GaSbBN3 in P3m1; rev-vdW-DF2; formation energy 0.33 eV/atom
cubic SrRuO3 in Pm-3m; r2SCAN (remark: doubtful); atomic volume 12.3 Å^3/atom; vs experimental value: SrRuO3 (Pnma): volume = 12.08 Å³/atom (diffraction)
Cu2CdSnO4 (copper cadmium tin oxide) in C2/m, (001)-plane biaxial strain: -0.75%; PBE; strain energy Es 1.268 meV atom⁻¹; average in-plane stress (tensile positive) -1.601 GPa
CoAgSi2 (cobalt silver silicide) in Pmc21, (100)-plane biaxial strain: -3%; revPBE; electronic DOS in a window of about ±0.2 eV centered on the Fermi energy 0.350 states/eV per atom
zinc-blende BP in F-43m, -3% uniaxial strain along [111]; HSE06@PBE; calculated bandgap energy 1.66 eV; vs experimental value: unstrained BP (F-43m): band gap = 2.02 eV
rock salt indium monoselenide in Fm-3m; r²SCAN+D3(BJ)-ATM; calculated bandgap energy 0.00 eV; vs experimental value: InSe (phase not stated): band gap = 1.27 eV (single crystal, n-type, long-wavelength photoresponse cut-off, photocurrent spectrum cut-off)
HfNbS4 (hafnium niobium sulfide), sheet; PBEsol; electronic DOS in a window of about ±0.2 eV centered on the Fermi energy 0.396 states/eV per atom
Cu5HgSbO6 in P-31c; TPSS; electronic DOS in a window of about ±0.4 eV centered on the Fermi energy 0.185 states/eV per atom